Crystal	Symmetry	Case	Functional	Remark	Highest-frequency Γ mode without LO–TO splitting [cm^-1]	experimental value
VMo2CrO6	R3	-	DFT-PBEsol	without LO-TO splitting	692	-
cinnabar (HgS)	P3221	under biaxial strain of +3% in the (0001) plane	rev-vdW-DF2	without LO-TO splitting	326	unstrained HgS (P3121): highest zone-centre phonon 342 cm⁻¹ (Raman and infrared spectroscopy)
BCaNPt	P4/nmm	-	DFT-r2SCAN	without LO-TO splitting	1311	-
Al3As3InP	Pmm2	-	DFT-r2SCAN	without LO-TO splitting	420	-
Y2SeH4	R-3m	on the lattice of Y2SH4	MACE-MPA-0 (machine-learned potential)	without LO-TO splitting	1226	-
CaFe2Ir2Si4Sr	C222	at the lattice parameters of SrCaIr2Fe2Ge4	DFT-r2SCAN	without LO-TO splitting	447	-
yttrium gold silicide (YAu2Si2)	I4/mmm	at the lattice parameters of YCu2Si2	DFT-r2SCAN	without LO-TO splitting	643	-
TiAgBr6	P-1	-	DFT-r2SCAN	without LO-TO splitting	294	-
cadmium antimonide (CdSb2)	I4122	under biaxial strain of -1.5% in the (110) plane	DFT-r2SCAN	without LO-TO splitting	180	-
rubidium yttrium indium chloride (RbYIn2Cl6)	R3	-	DFT-r2SCAN	without LO-TO splitting	260	-
ordered Mg0.4Cd0.6S	R3m	under biaxial strain of -0.75% in the (0001) plane	DFT-PBEsol	without LO-TO splitting	388	-
orthorhombic O3W	Pbcn	uniaxially strained by +1% along [100], zero transverse strain	DFT-r2SCAN	without LO-TO splitting	1079	-
Ca-Co-Au compound Ca2Co3Au	R-3m	biaxially strained by +2% in the (10-10) plane, cell otherwise fixed	DFT-r2SCAN	without LO-TO splitting	230	-
CoO2Pt delafossite	-	-	DFT-PBEsol	without LO-TO splitting	709	highest zone-centre phonon 728 cm⁻¹ (delafossite, A1g, highest of Raman-active modes only, Raman scattering)
CGe2PbSi2	P3m1	biaxially strained by +3% in the (11-20) plane, cell otherwise fixed	DFT-r2SCAN	without LO-TO splitting	692	-
scandium gallium nitride (ScGa2N3)	Cmc21	-	DFT-PBEsol	without LO-TO splitting	700	-